DFT results

Q: What does r²SCAN+rVV10 give for Nd$_2$BiN$_2$ (space group I4/mmm, no. 139) (remark: 4f moments left out)?
A: The site magnetic moment (max.) is 0.58 μB, the spontaneous magnetization is 0.18 T, the Fermi-level spin polarization magnitude is 56 % and the energy change from FM to the most stable non-FM ordering is 5 meV per magnetic atom.

Task: estimate the DFT-r2SCAN result for RuScBa$_3$O$_6$ (space group R$\bar{3}$c) (remark: the magnetic order is undecided).
Answer: site magnetic moment (max.) 0.63 μB, spontaneous magnetization 0.07 T and energy change from FM to the most stable non-FM ordering 1 meV per magnetic atom

Q: What does DFT-r2SCAN give for DyMnB$_4$ (space group Pbam, no. 55) (remark: 4f moments left out)?
A: The site magnetic moment (max.) is 2.20 μB, the spontaneous magnetization is 0.00 T, the Fermi-level spin polarization magnitude is 0.00 % and the energy change from FM to the most stable non-FM ordering is -17 meV per magnetic atom.

Q: What does r²SCAN+U give for Ti$_2$O$_3$ (dititanium trioxide) (space group P-1, no. 2)?
A: The site magnetic moment (max.) is 0.67 μB, the spontaneous magnetization is 0.00 T and the energy change from FM to the most stable non-FM ordering is -15.4 meV per magnetic atom.

Task: estimate the r²SCAN+rVV10 result for Ni$_3$W$_4$S$_8$Br$_6$ (space group P312, no. 149) (remark: the magnetic order is undecided).
Answer: site magnetic moment (max.) 1.54 μB, spontaneous magnetization 0.16 T and energy change from FM to the most stable non-FM ordering 0.0 meV per magnetic atom

Q: What does DFT-r2SCAN give for MnCoP$_8$ (space group P-1, no. 2)?
A: The site magnetic moment (max.) is 0.79 μB, the spontaneous magnetization is 0.00 T and the Fermi-level spin polarization magnitude is 96 %.

In experiments on Co2MnGe (Fm-3m), the ordered moment is 3.25 μB (for Mn, XMCD) and the saturation magnetisation is 1.307 T (bulk).
Task: estimate the DFT-r2SCAN result for full-Heusler Co$_2$MnGe.
Answer: site magnetic moment (max.) 3.17 μB, spontaneous magnetization 1.27 T, Fermi-level spin polarization magnitude 80 % and energy change from FM to the most stable non-FM ordering 150 meV per magnetic atom

Measurements on Cu3Mo2O9 (Pnma) find an ordered moment of 0.74 μB (for Cu, the largest of the copper sites' moments, at 1.6 K, by neutron diffraction, on a powder).
Q: What does r²SCAN+U give for Cu$_3$Mo$_2$O$_9$ (space group Pnma, no. 62)?
A: The site magnetic moment (max.) is 0.73 μB, the spontaneous magnetization is 0.00 T and the energy change from FM to the most stable non-FM ordering is -10 meV per magnetic atom.

Task: estimate the DFT-r2SCAN result for Ca$_4$ZrN$_3$ (space group P2$_1$/m, no. 11).
Answer: site magnetic moment (max.) 0.02 μB, spontaneous magnetization 0.03 T and Fermi-level spin polarization magnitude 4 %

Measurements on FeVO3 (phase not stated) find a saturation moment per atom of 0.03 μB (4.2 K, at 11 kG, weak net moment, vibrating coil magnetometer).
Task: estimate the r²SCAN+U result for FeVO$_3$ (space group R-3, no. 148).
Answer: site magnetic moment (max.) 3.87 μB, spontaneous magnetization 0.69 T and energy change from FM to the most stable non-FM ordering -182 meV per magnetic atom

Task: estimate the r²SCAN+U result for ULi$_3$F$_6$ (space group P2$_1$/m) (remark: the magnetic order is undecided).
Answer: site magnetic moment (max.) 2.56 μB, spontaneous magnetization 0.32 T and energy change from FM to the most stable non-FM ordering -1 meV per magnetic atom

Task: estimate the DFT-r2SCAN result for La$_3$Ni$_2$S$_7$ (space group I4/mmm, no. 139).
Answer: site magnetic moment (max.) 0.70 μB, spontaneous magnetization 0.00 T, Fermi-level spin polarization magnitude 0.00 % and energy change from FM to the most stable non-FM ordering -38.8 meV per magnetic atom